Simulation summary

[DFT (r2SCAN)] rhombohedral LaYAl2O6 in R32: theoretical widest gap near the Fermi level = 5.169 eV, theoretical gap between filled and empty levels = 5.169 eV
[GFN1-xTB (tight binding)] trigonal Sn3Si5Ge4 in P31m: bulk modulus = 67 GPa
[DFT (r2SCAN)] monoclinic Ba2LaTaO6 in Pm, neutral native Ta interstitial, 30-atom supercell: theoretical widest gap near the Fermi level = 1.222 eV, theoretical gap between filled and empty levels = 0.697 eV
[SevenNet-l3i5+D3(BJ) (machine-learned potential)] hexagonal MoSSe in P6_3mc, 2D form, 1-layer-thick film: cleavage energy = 0.5 J/m2
[BLYP] Lu2TaNbO8 in P2, N substituting for O (site 1 of 4), 1 in 16: theoretical widest gap near the Fermi level = 2.156 eV, theoretical gap between filled and empty levels = 0.699 eV
[DFT (r2SCAN)] δ-Pd2Al3 in P-3m1, neutral interstitial O, 30-atom supercell: density of states within about 0.4 eV of the Fermi level = 0.217 states/eV per atom
[DFT (PBE)] monoclinic In7N2P5 in Cm: theoretical gap between filled and empty levels = 0.000 eV
[DFT (PBEsol)] tetragonal ordered PbZr0.5Ti0.5O3 in P4mm, Cl replacing O (next to 1 Zr), 1/18 substitution: substitution energy = 3.2 eV
[DFT (LDA)] Pb3S2Se in Immm (remark: doubtful: the gap is so narrow that the bands may be crossed or inverted): theoretical band gap = 0.1 eV
[PBEsol+D3(BJ)] orthorhombic ordered Cd0.5Zn0.5S0.5Se0.5 in Pmc2_1, (010) face, thickness t = 21.1 Å: ionization potential = 5.6 eV
[DFT (PBE)] orthorhombic NiCuAg in Cmcm (remark: doubtful): density of states within about 0.4 eV of the Fermi level = 0.749 states/eV per atom
[PET-OMAD-S (machine-learned potential)] tetragonal copper monoxide in P4_2/mmc, neutral missing Cu atom, in the copper-rich limit, using a cell of 32 atoms: formation energy = 1.4 eV
[DFT (PBEsol)] zinc-blende cadmium(II) selenide, (110) face, thickness t = 4.3 Å: surface energy = 0.3 J/m2
[DFT (r2SCAN)] SiC in P3m1, P substituting for C (site 4 of 5), 1 in 20 (remark: doubtful): substitution energy = 3.1 eV
[DFT (PBE)] Fe4Pt2NiPdB4 in Amm2 (remark: doubtful: the cells may differ in a second way, such as a distortion that only some of them made, so their differences needn't come from the stated change): largest spin moment on one atom = 2.513 μB, energy of mixing from Fe2PtNiB2 and Fe2PtPdB2 in the Fmm2 structure = -15.22 meV/atom
[DFT (r2SCAN)] rock-salt stannous telluride, neutral Sn-on-Te antisite, 32-atom supercell (remark: doubtful: the moment doesn't fit the electron count, so bands are partly filled on this k-mesh): net spin moment of the cell = 0.506 μB, largest spin moment on one atom = 0.088 μB
[DFT (PBE)] monoclinic ordered Zr0.25Ti0.75O2 in Cm, neutral missing Zr atom, 48-atom supercell (remark: doubtful): net spin moment of the cell = 2 μB
[HSE06@PBE] rhombohedral TlYS2 in R-3m, (11-20) face, thickness t = 5.9 Å: theoretical band gap = 1.9 eV
[DFT (r2SCAN)] hexagonal ThRhAl in P-62m, Zn replacing Al, 11.1% Zn doping: density of states within about 0.4 eV of the Fermi level = 0.632 states/eV per atom
[PET-MAD-S 1.6 (machine-learned potential)] zinc-blende aluminium nitride: volume = 10 Å³/atom [measured: AlN (P63mc): volume 10.43 Å³/atom (diffraction)]
[DFT (PBE)] La4Ti5Te3O24 in P1: lattice constant a = 7.422 Å, lattice constant b = 7.433 Å, lattice constant c = 10.49 Å
[rev-vdW-DF2] nevskite (bismuth monoselenide), Pb replacing Bi (site 1 of 3), 1/18 substitution: lattice constant a = 4.221 Å, lattice constant c = 23.22 Å, mean distance from the doped site to its 3 nearest neighbours = 3.129 Å, change in volume per atom = -0.104 %
[DFT (r2SCAN)] elemental phosphorus, 2D form: lattice constant a = 3.267 Å, height between the outermost atoms = 1.216 Å
[PBE+D3] CsCl-type rubidium bromide, (110) face, thickness t = 11.5 Å: ionization potential = 5.3 eV
[DFT (LDA)] trigonal CoNiAs2 in P-3m1: density of states within about 0.2 eV of the Fermi level = 0.680 states/eV per atom, mean Fermi velocity = 4.370 10⁵ m/s
[PET-OMAD-S (machine-learned potential)] monoclinic VW3Ge2Si6 in C2/m, (100) face, thickness t = 11.8 Å: surface energy = 2.2 J/m2
[HSE06@PBE] rhombohedral K3Au3Sb2 in R-3m: theoretical widest gap near the Fermi level = 1.388 eV, theoretical gap between filled and empty levels = 1.388 eV
[DFT (PBE)] rhombohedral PtNiTe2 in R3m, (11-20) face, thickness t = 3.9 Å: theoretical band gap = 0.2 eV
[DFT (r2SCAN)] monoclinic ordered Ba0.5Sr0.5Hf0.5Zr0.5O3 in C2/c: mean distance from Hf to its 6 nearest neighbours = 2.077 Å, mean distance from Zr to its 6 nearest neighbours = 2.102 Å
[DFT (PBE)] monoclinic ordered Mg0.4Hg0.2Zn0.4Te in Cm, Ag replacing Mg (site 2 of 2), 1/6 substitution (remark: doubtful): net spin moment of the cell = 0.003 μB, largest spin moment on one atom = 0.000 μB
[Stillinger-Weber (force field)] ZnCdHg8S10 in C222: volume = 25 Å³/atom
[SevenNet-l3i5 (machine-learned potential)] magnesium monoxide: shear modulus (Hill average) = 99.48 GPa, Young's modulus (Hill average) = 239.4 GPa, elastic constant C11 = 240.3 GPa, elastic constant C12 = 81.47 GPa, elastic constant C44 = 115.6 GPa, Poisson's ratio (Hill average) = 0.203 [measured: shear modulus 130.3 GPa (cubic), Young's modulus 320 GPa (cubic), C11 296.8 GPa (periclase, single crystal, 298 K), C12 95.36 GPa (single crystal, 298 K), C44 156.2 GPa (single crystal, ultrasonic), Poisson's ratio 0.18 (cubic)]